Calculated properties

LDA gives MgIrSb (space group F-43m) an elastic modulus C44 of 42.01 GPa, a Poisson's ratio (Hill) of 0.357, an isotropic aggregate VP of 4.359 km/s, a transverse elastic wave velocity in the polycrystal of 2.054 km/s and an elastic-constant Debye temperature TD of 255.4 K.
PET-MAD-S 1.6 (machine-learned potential) predicts that rhombohedral Ba₂AuN (space group R-3m, #166) has an elastic modulus C44 of 19.34 GPa, a Poisson's ratio (Hill) of 0.354, an isotropic aggregate VP of 2.749 km/s, a transverse elastic wave velocity in the polycrystal of 1.306 km/s and an elastic-constant Debye temperature TD of 143.8 K.
AM05 predicts that cubic Hf₃MnO (space group Pm-3m, #221) has an elastic modulus C44 of 79.72 GPa, a maximum site-projected spin moment of 2.858 μ_B, a Poisson's ratio (Hill) of 0.262, an isotropic aggregate VP of 4.675 km/s, a transverse elastic wave velocity in the polycrystal of 2.654 km/s and an elastic-constant Debye temperature TD of 348.0 K.
PBEsol gives CsCl-type LiHg an elastic modulus C44 of 32.09 GPa, a Poisson's ratio (Hill) of 0.285, an isotropic aggregate VP of 2.576 km/s, a transverse elastic wave velocity in the polycrystal of 1.413 km/s and an elastic-constant Debye temperature TD of 181.1 K.
SevenNet-l3i5 (machine-learned potential) gives trigonal SrLaAg₂Ge₂ (space group P-3m1, #164) an elastic modulus C44 of 24.40 GPa, a Poisson's ratio (Hill) of 0.290, an isotropic aggregate VP of 3.653 km/s, a transverse elastic wave velocity in the polycrystal of 1.987 km/s and an elastic-constant Debye temperature TD of 224.8 K.
PET-OMat-S (machine-learned potential) predicts that rhombohedral In₂Al₃As₃Sb₂ (space group R3m, #160) has an elastic modulus C44 of 23.73 GPa, a Poisson's ratio (Hill) of 0.283, a Vickers hardness HV from an empirical formula of 3.703 GPa, an isotropic aggregate VP of 4.213 km/s, a transverse elastic wave velocity in the polycrystal of 2.319 km/s and an elastic-constant Debye temperature TD of 252.3 K.
PET-OMAD-S (machine-learned potential) predicts that rhombohedral HfV₂C₂ (space group R-3m, #166) has an elastic modulus C44 of 85.36 GPa, a Poisson's ratio (Hill) of 0.280, an isotropic aggregate VP of 6.376 km/s, a transverse elastic wave velocity in the polycrystal of 3.527 km/s and an elastic-constant Debye temperature TD of 521.1 K.
MACE-MPA-0 (machine-learned potential) predicts that tetragonal La₂W₄PbSiGe₂C₂ (space group I4mm, #107) has an elastic modulus C44 of 57.66 GPa, an ω_max(Γ) of the simulation cell of 706.5 cm-1, an excess enthalpy over a mechanical mixture of I4mm La₂W₄SiGe₃C₂ and I4mm La₂W₄Pb₃SiC₂ of -8.131 meV/atom, a Poisson's ratio (Hill) of 0.293, an isotropic aggregate VP of 4.485 km/s and a transverse elastic wave velocity in the polycrystal of 2.425 km/s.
PBEsol predicts that tetragonal Cd₂Hg₃Te₅ (space group I-4m2, #119) has an elastic modulus C44 of 20.12 GPa, a Poisson's ratio (Hill) of 0.348, an isotropic aggregate VP of 2.921 km/s, a transverse elastic wave velocity in the polycrystal of 1.408 km/s and an elastic-constant Debye temperature TD of 145.0 K.
PET-OMAD-S (machine-learned potential) predicts that tetragonal AgPdZn₂ (space group P4/mmm, #123) (remark: doubtful: it relaxed to a cell whose proportions differ from the given one's by over 8%) has an elastic modulus C44 of 70.63 GPa, a Poisson's ratio (Hill) of 0.382, an isotropic aggregate VP of 4.217 km/s, a transverse elastic wave velocity in the polycrystal of 1.842 km/s and an elastic-constant Debye temperature TD of 254.9 K.
PET-MAD-S 1.6 (machine-learned potential) predicts that rhombohedral BaAg₂Al (space group R-3m, #166) has an elastic modulus C44 of 12.62 GPa, a Poisson's ratio (Hill) of 0.300, an isotropic aggregate VP of 3.389 km/s, a transverse elastic wave velocity in the polycrystal of 1.813 km/s and an elastic-constant Debye temperature TD of 200.3 K.
MACE-MPA-0 (machine-learned potential) predicts that tetragonal BaCa₂LaIr (space group P4/mmm, #123) has an elastic modulus C44 of 13.49 GPa, a Poisson's ratio (Hill) of 0.287, an isotropic aggregate VP of 3.256 km/s, a transverse elastic wave velocity in the polycrystal of 1.779 km/s and an elastic-constant Debye temperature TD of 175.4 K.
GFN1-xTB (tight binding) predicts that trigonal CTiV (space group P-3m1, #164) ((2,2) superlattice) has an elastic modulus C44 of 62.99 GPa, a Poisson's ratio (Hill) of 0.292, an isotropic aggregate VP of 7.060 km/s, a transverse elastic wave velocity in the polycrystal of 3.823 km/s and an elastic-constant Debye temperature TD of 562.3 K.
PET-OMAD-S (machine-learned potential) gives tetragonal In₄AsSb₃ (space group P-4m2, #115) an elastic modulus C44 of 27.80 GPa, a Poisson's ratio (Hill) of 0.297, a Vickers hardness HV from an empirical formula of 3.071 GPa, an isotropic aggregate VP of 3.526 km/s, a transverse elastic wave velocity in the polycrystal of 1.894 km/s and an elastic-constant Debye temperature TD of 196.4 K.
PET-OMat-S (machine-learned potential) predicts that tetragonal B₄P₂BiSb (space group P-4m2, #115) has an elastic modulus C44 of 106.1 GPa, a Poisson's ratio (Hill) of 0.177, an isotropic aggregate VP of 6.348 km/s, a transverse elastic wave velocity in the polycrystal of 3.977 km/s and an elastic-constant Debye temperature TD of 525.2 K.
r²SCAN gives alpha-cristobalite SiO₂ an elastic modulus C44 of 75.96 GPa, a Poisson's ratio (Hill) of -0.244, an isotropic aggregate VP of 5.525 km/s, a transverse elastic wave velocity in the polycrystal of 4.273 km/s and an elastic-constant Debye temperature TD of 558.7 K. In the lab, SiO2 (P41212) shows a C44 of 67.2 GPa (Brillouin scattering), a Poisson's ratio of -0.169 (alpha cristobalite) and a Debye temperature of 475 K (cristobalite, low-temperature limit). In the lab, SiO2 (amorphous, vitreous silica) shows a transverse speed of sound of 3750 m/s (ultrasonics). In the lab, SiO2 (quartz, P3121) shows a longitudinal speed of sound of 6.06 km/s (isotropic polycrystalline average).
optB88-vdW predicts that CsCl-type ScPt has an elastic modulus C44 of 55.38 GPa, a Poisson's ratio (Hill) of 0.363, an isotropic aggregate VP of 4.245 km/s, a transverse elastic wave velocity in the polycrystal of 1.970 km/s and an elastic-constant Debye temperature TD of 252.7 K. Experiment gives it a Debye temperature of 227 K (CsCl type, calorimetric, extrapolated to 0 K).
PET-OMat-S (machine-learned potential) gives Ga3B4As7 (space group R3m) an elastic modulus C44 of 52.66 GPa, a Poisson's ratio (Hill) of 0.227, a Vickers hardness HV from an empirical formula of 8.820 GPa, an isotropic aggregate VP of 5.665 km/s, a transverse elastic wave velocity in the polycrystal of 3.369 km/s and an elastic-constant Debye temperature TD of 424.5 K.
SevenNet-0 (machine-learned potential) predicts that rhombohedral NaFe₂BiO₆ (space group R3, #146) (remark: doubtful: it relaxed to a cell whose proportions differ from the given one's by over 8%) has an elastic modulus C44 of 40.60 GPa, a Poisson's ratio (Hill) of 0.329, an isotropic aggregate VP of 5.294 km/s, a transverse elastic wave velocity in the polycrystal of 2.673 km/s and an elastic-constant Debye temperature TD of 387.8 K.
SevenNet-l3i5 (machine-learned potential) predicts that tetragonal Ca₂CuAuN (space group P4/mmm, #123) has an elastic modulus C44 of 26.76 GPa, a Poisson's ratio (Hill) of 0.287, an isotropic aggregate VP of 3.964 km/s, a transverse elastic wave velocity in the polycrystal of 2.166 km/s and an elastic-constant Debye temperature TD of 270.5 K.
PET-OMat-S (machine-learned potential) gives tetragonal MnFeGa (space group I4mm, #107) an elastic modulus C44 of 78.53 GPa and a Poisson's ratio (Hill) of 0.307.
PET-OMat-S (machine-learned potential) predicts that Ni6SiAs (space group P4/mmm) has an elastic modulus C44 of 97.47 GPa, a Poisson's ratio (Hill) of 0.310, an isotropic aggregate VP of 6.130 km/s, a transverse elastic wave velocity in the polycrystal of 3.219 km/s and an elastic-constant Debye temperature TD of 480.7 K.
PBEsol predicts that Mo6RuCo (space group Pm-3) has an elastic modulus C44 of 76.51 GPa, a maximum site-projected spin moment of 0.808 μ_B, a Poisson's ratio (Hill) of 0.333, an isotropic aggregate VP of 6.333 km/s, a transverse elastic wave velocity in the polycrystal of 3.172 km/s and an elastic-constant Debye temperature TD of 433.9 K.
PBEsol predicts that tetragonal Sr₂Cu (space group I4/mmm, #139) has an elastic modulus C44 of 11.69 GPa, a Drude ħω_p (rms average over x, y and z) of 4.050 eV, a Drude ħω_p (ab-plane component) of 3.935 eV, a c-axis unscreened plasma energy of 4.270 eV, a directionally averaged resistivity–mean free path product of 14.96 10⁻¹⁶ Ω m² and a (ρλ)_ab of 14.89 10⁻¹⁶ Ω m².
MACE-MPA-0 (machine-learned potential) predicts that tetragonal Y₃CuNi₂ (space group P4/mmm, #123) has an elastic modulus C44 of 23.95 GPa, a Poisson's ratio (Hill) of 0.328, an isotropic aggregate VP of 4.303 km/s, a transverse elastic wave velocity in the polycrystal of 2.178 km/s and an elastic-constant Debye temperature TD of 267.2 K.
PET-OMat-S (machine-learned potential) gives tetragonal W₄Al₃ (space group I4/mmm, #139) an elastic modulus C44 of 113.8 GPa, a Poisson's ratio (Hill) of 0.299, an isotropic aggregate VP of 5.056 km/s, a transverse elastic wave velocity in the polycrystal of 2.709 km/s and an elastic-constant Debye temperature TD of 359.8 K.
PET-OMAD-S (machine-learned potential) predicts that CaMg2NBi (space group P4/mmm) has an elastic modulus C44 of 52.65 GPa, a Poisson's ratio (Hill) of 0.194, an isotropic aggregate VP of 5.110 km/s, a transverse elastic wave velocity in the polycrystal of 3.148 km/s and an elastic-constant Debye temperature TD of 388.1 K.
PET-OMAD-S (machine-learned potential) gives hexagonal Ti₂VC₂Si (space group P6₃mc, #186) an elastic modulus C44 of 178.9 GPa, a Poisson's ratio (Hill) of 0.219, an isotropic aggregate VP of 8.689 km/s, a transverse elastic wave velocity in the polycrystal of 5.212 km/s and an elastic-constant Debye temperature TD of 767.0 K.
PET-MAD-S 1.6 (machine-learned potential) gives tetragonal W₈Pd (space group I4/mmm, #139) an elastic modulus C44 of 115.1 GPa, a Poisson's ratio (Hill) of 0.308, an isotropic aggregate VP of 4.659 km/s, a transverse elastic wave velocity in the polycrystal of 2.453 km/s and an elastic-constant Debye temperature TD of 324.8 K.
PET-OMat-S (machine-learned potential) predicts that tetragonal Si₅GeSn₄ (space group I-4m2, #119) has an elastic modulus C44 of 46.61 GPa, a Poisson's ratio (Hill) of 0.225, a Vickers hardness HV from an empirical formula of 5.603 GPa, an isotropic aggregate VP of 4.942 km/s, a transverse elastic wave velocity in the polycrystal of 2.945 km/s and an elastic-constant Debye temperature TD of 324.8 K.
MACE-MPA-0 (machine-learned potential) predicts that tetragonal Hf₃ZrCN₃ (space group P4/mmm, #123) has an elastic modulus C44 of 137.1 GPa, a Poisson's ratio (Hill) of 0.261, an isotropic aggregate VP of 6.377 km/s, a transverse elastic wave velocity in the polycrystal of 3.626 km/s and an elastic-constant Debye temperature TD of 524.7 K.
MACE-MPA-0 (machine-learned potential) predicts that rhombohedral TiNb₂TaC₃ (space group R3m, #160) (remark: doubtful: the cell is unstable against strain in DFT) has an elastic modulus C44 of 5.48 GPa and a Poisson's ratio (Hill) of 0.413.